DFT results

## zinc-blende HgSe (F-43m)
HSEsol results
a: 6.103 Å
experiment: a = 6.085 Å (zincblende, 300 K)

## rock-salt EuS (Fm-3m)
BLYP results
transverse optical phonon frequency at the Γ point: 170 1/cm
experiment: zone-centre TO phonon = 186.5 cm⁻¹ (cubic, 2 K, IR measurement)

## LiF (Fm-3m, no. 225)
DFT-PBE results
remark: without LO-TO splitting
top zone-centre optical mode: 266 1/cm
experiment: highest zone-centre phonon = 305.2 cm⁻¹

## YNi2B2C (I4/mmm, no. 139)
LAK results
polycrystalline shear modulus G: 82.2 GPa
Young's modulus (isotropic average): 214 GPa
isotropic Poisson's ratio: 0.302
elastic stiffness constant C11: 280 GPa
elastic stiffness constant C12: 139 GPa
elastic stiffness constant C13: 127 GPa
experiment: C11 = 279.4 GPa (77 K, ultrasonic phase method), C12 = 145 GPa (single crystal, 300 K, ultrasonic time of flight), C13 = 125 GPa (300 K, ultrasound)

## β-CdP2 (P43212)
HSE06+D3 results
a: 5.234 Å
length of lattice vector c: 19.645 Å
experiment: a = 5.29, c = 19.74 Å (tetragonal, ZnP2 type)

## CuSO4 (Pnma)
BEEF-vdW results
calculated bandgap: 0.50 eV

## B2 ScIr
HSE06, corrected for spin-orbit coupling results
ΔHf: -1.18 eV atom⁻¹
experiment: formation enthalpy = -179.4 kJ/mol (powder, direct synthesis calorimetry)

## GdPd (Cmcm)
r2SCANh results
net magnetization: 3.77 μ_B/atom

## Cr3B4 (Immm, no. 71)
PBE0 results
a: 2.926 Å
lattice parameter b: 3.138 Å
length of lattice vector c: 12.960 Å
experiment: a = 2.952, b = 2.986, c = 13.02 Å (diffraction, on the paper's own axes)

## Pt (Fm-3m, no. 225)
DFT-r2SCAN results
elastic stiffness constant C33: 331 GPa
elastic stiffness constant C44: 55.0 GPa
elastic stiffness constant C66: 55.0 GPa
experiment: C44 = 76.5 GPa (fcc)

## FeSi2 (Cmce)
vdW-DF-cx results
ΔHf: -0.49 eV atom⁻¹
experiment: formation enthalpy = -19.4 kcal/mol (β-lebeauite, 298 K)

## CuSO4·5H2O (P-1)
BEEF-vdW results
local spin moment on Cu: 0.69 μ_B